DFT results

compound; space group; case; theory; remark; result; measured
EuBi₂O₄Br; P4/mmm; -; r²SCAN and HSE06; -; "ε_inf 5.23; phonon contribution to the static permittivity 18.3; refractive index (RI) 2.29; optical anisotropy Δn 0.163; reflectance R (hν < Eg) 0.153; high-frequency polarizability α∞ 19.9 Å³ per formula unit"; -
Sc₂Se₃; Fddd; -; r2SCAN; -; "Sc root mean square displacement (1D RMSD) at 298 K 0.093 Å; Se root mean square displacement (1D RMSD) at 298 K 0.089 Å"; -
CdSnAsP; I212121; holes; HSE06+SOC; -; "Seebeck coefficient at 900 K and a carrier concentration of 1e+18 cm⁻³ 546 μV/K; Seebeck coefficient at 900 K and a carrier concentration of 1e+19 cm⁻³ 447 μV/K; Seebeck coefficient at 900 K and a carrier concentration of 1e+20 cm⁻³ 262 μV/K; Seebeck coefficient at 900 K and a carrier concentration of 1e+21 cm⁻³ 115 μV/K"; -
Sr₂CrO₅; C2/m; conduction electrons; HSE06+SOC; The electrons are so heavy that they may hop rather than move in bands, which the calculation assumes; "Seebeck coefficient at 900 K and a carrier concentration of 1e+18 cm⁻³ -869 μV/K; Seebeck coefficient at 900 K and a carrier concentration of 1e+19 cm⁻³ -670 μV/K; Seebeck coefficient at 900 K and a carrier concentration of 1e+20 cm⁻³ -472 μV/K; Seebeck coefficient at 900 K and a carrier concentration of 1e+21 cm⁻³ -272 μV/K"; -
Cs₂HAsO₄·2H₂O; P2₁/c; -; r2SCAN; -; "√⟨u_a²⟩ of As at 298 K 0.133 Å; √⟨u_b²⟩ of As at 298 K 0.132 Å; rms displacement of As along c at 298 K 0.141 Å; √⟨u_a²⟩ of O at 298 K 0.172 Å; √⟨u_b²⟩ of O at 298 K 0.180 Å; rms displacement of O along c at 298 K 0.198 Å"; -
La₅YN₆; C2/m; -; r²SCAN+SOC; The undoped crystal's own electrons and holes change the coefficient by 10 μV/K or more up to 10¹⁸ per cm³ at 300 K, up to 10²⁰ at 600 K and up to 10²⁰ at 900 K, and the second set's often at heavier doping and lower temperature too. Those values, of which some even have their sign reversed, hang on the gap, and on giving electrons and holes the same relaxation time. r2SCAN usually makes a gap too narrow. HSE06 gives these bands a gap of 0.74 eV; "300 K intrinsic carrier concentration 2e+17 per cm³; 600 K intrinsic carrier concentration 7.9e+18 per cm³; 900 K intrinsic carrier concentration 3.9e+19 per cm³"; -
NaNb3O8; Ibam; -; r2SCAN; -; atomic volume 11.2 Å³/atom; volume 11.08 Å³/atom (diffraction)
Pd₂B; Pnnm; -; r2SCAN; -; "S11 at 0 K 14.3 1/TPa; S22 at 0 K 14.1 1/TPa; S33 at 0 K 6.16 1/TPa; S12 at 0 K -10.3 1/TPa; S13 at 0 K -1.80 1/TPa; S23 at 0 K -2.38 1/TPa"; -
Sc₂S₃; C2/c; at 300 kelvin; r2SCAN; -; "median mean free path of heat-carrying phonons 42 nm; v_median of heat-carrying phonons 3.3 km s⁻¹; median heat-carrier lifetime 11 ps"; -
ZnMnFe₄O₈; F-43m; -; r²SCAN+U; -; "avg. on-site spring constant k of Zn 152 N/m; avg. on-site spring constant k of Mn 185 N/m; avg. on-site spring constant k of Fe 242 N/m; avg. on-site spring constant k of O 194 N/m"; -
VBSe₃; R-3; at 600 kelvin; r²SCAN+rVV10; -; "third- to second-order force ratio F3/F2 in percent at classical thermal displacements 26; percent of heat-carrying phonon scattering due to four-phonon processes 7; percentage contribution of tunneling to thermal conductivity 7"; -
AuPS4; P-1; electrons; r²SCAN+SOC; The undoped crystal's own electrons and holes change the coefficient by 10 μV/K or more up to 10¹⁸ per cm³ at 900 K, and the second set's often at heavier doping and lower temperature too. Those values hang on the gap, and on giving electrons and holes the same relaxation time. r2SCAN usually makes a gap too narrow. HSE06 gives these bands a gap of 1.90 eV; "Seebeck coefficient at 600 K and a carrier concentration of 1e+18 cm⁻³ -645 μV/K; Seebeck coefficient at 600 K and a carrier concentration of 1e+19 cm⁻³ -448 μV/K; Seebeck coefficient at 600 K and a carrier concentration of 1e+20 cm⁻³ -257 μV/K; Seebeck coefficient at 600 K and a carrier concentration of 1e+21 cm⁻³ -103 μV/K"; -